Simulation summary

sylvanite AgAuTe4
functional: HSEsol, Reuss's bound, as under hydrostatic pressure
bulk modulus K: 36 GPa
experimental value: bulk modulus = 41.1 GPa (low-pressure monoclinic P2/c, single crystal, 300 K, high-pressure XRD)

BaCrO4 (Pnma), on the r2SCAN structure
functional: HISS
calculated bandgap: 5.02 eV
experimental value: optical gap = 2.63 eV (at an unstated temperature)

rhombohedral rubidium metaborate (RbBO2) (R-3c)
functional: DFT (LDA)
calculated bandgap: 4.05 eV

cubic CdS4Tm2 (Fd-3m)
functional: SCAN
volume: 24.2 Å³/atom

hexagonal close-packed osmium
functional: HSE06+D3
aggregate shear modulus: 329 GPa
isotropic Young's modulus: 807 GPa
polycrystalline Poisson's ratio ν: 0.224
elastic stiffness c11: 900 GPa
elastic stiffness c12: 264 GPa
elastic stiffness c13: 260 GPa
experimental value: shear modulus = 275.2 GPa (single crystal, Hill average of measured single-crystal constants), Young's modulus = 620 GPa (hexagonal, 298 K), Poisson's ratio = 0.227 (single crystal, Hill average of measured single-crystal constants), C11 = 749.5 GPa (single crystal, 300 K), C12 = 229.9 GPa (single crystal, 300 K), C13 = 217.8 GPa (single crystal, 300 K)

monoclinic Ba2Cu3NaS5 (C2/m)
functional: revTPSS
cell parameter a: 16.396 Å
unit cell dimension b: 5.504 Å
unit-cell parameter c: 10.342 Å
unit-cell angle β: 98.34 deg

Pb5S2I6 (C2/m)
functional: revPBE+D3
formation enthalpy: -0.62 eV atom⁻¹

cubic cesium lead trichloride (Pm-3m)
functional: optB86b-vdW
formation enthalpy: -1.70 eV atom⁻¹

cubic La2O3 (Ia-3)
functional: DFT (PBE)
formation enthalpy: -3.42 eV atom⁻¹
experimental value: La2O3 (P-3m1): formation enthalpy = -1795 kJ/mol

PrScO3 (Pnma)
functional: r2SCAN0
remark: 4f levels left out
calculated bandgap: 7.26 eV
experimental value: band gap = 4.74 eV

tetragonal strontium copper oxychloride (Sr2CuO2Cl2) (I4/mmm)
functional: PBE+D3
net magnetization: 0.00 μB per atom

alpha-cobalt iodide (P-3m1)
functional: DFT (LDA)
cell parameter a: 3.762 Å
unit-cell parameter c: 6.039 Å
experimental value: a = 3.96 Å